Computed values

With HISS, we obtain for hexagonal CrC$_2$ in P6/mmm (cell parameters taken from CrB$_2$) (remark: doubtful; without LO-TO splitting) a top optical phonon of 441 cm-1.
Calculations on rhombohedral Ag$_2$TiCl$_6$ in R$\bar{3}$ (cell parameters taken from Ag$_2$ZrCl$_6$) with PBEsol (remark: without LO-TO splitting) yield a top optical phonon of 311 cm-1.
With MACE-MPA-0 (machine-learned potential), we obtain for KRhS2 in R-3m (remark: without LO-TO splitting) a top optical phonon of 328 cm-1.
With PET-OMat-S (machine-learned potential), we obtain for tetragonal Nb$_3$VMo$_4$ in P4/mmm (remark: without LO-TO splitting) a top optical phonon of 292 cm-1.
Calculations on monoclinic Mg$_3$Nb$_2$O$_8$ in C2/m with HSE06 (remark: without LO-TO splitting) yield a top optical phonon of 874 cm-1.
Calculations on tetragonal In$_4$GaAl$_3$P$_8$ in I$\bar{4}$m2 with PBEsol (remark: without LO-TO splitting) yield a top optical phonon of 414 cm-1.
Calculations on cubic TaTiFe$_4$ in F$\bar{4}$3m with GAM (remark: doubtful; without LO-TO splitting) yield a top optical phonon of 419 cm-1.
With r2SCAN, we obtain for rhombohedral In$_3$Ga$_2$B$_2$P$_7$ in R3m (remark: without LO-TO splitting) a top optical phonon of 722 cm-1.
Calculations on trigonal RbAgPtF$_6$ in P312 with r2SCAN (remark: without LO-TO splitting) yield a top optical phonon of 579 cm-1.
With r2SCAN, we obtain for zinc blende BeS in F$\bar{4}$3m (-1% biaxial strain parallel to (111)) (remark: without LO-TO splitting) a top optical phonon of 573 cm-1.
With r2SCAN, we obtain for wurtzite BeTe in P6$_3$mc (+0.75% biaxial strain parallel to (11$\bar{2}$0)) (remark: without LO-TO splitting) a top optical phonon of 493 cm-1. When BeTe (F-43m) is measured, the highest zone-centre phonon is 461 cm⁻¹ (film, Raman scattering).
Calculations on rock salt CdS (-0.5% biaxial strain parallel to (110)) with MACE-MPA-0 (machine-learned potential) (remark: without LO-TO splitting) yield a top optical phonon of 134 cm-1. As measured, CdS (F-43m) has a highest zone-centre phonon of 246 cm⁻¹ (film, 4.1 nm, 100 K, in situ resonant Raman).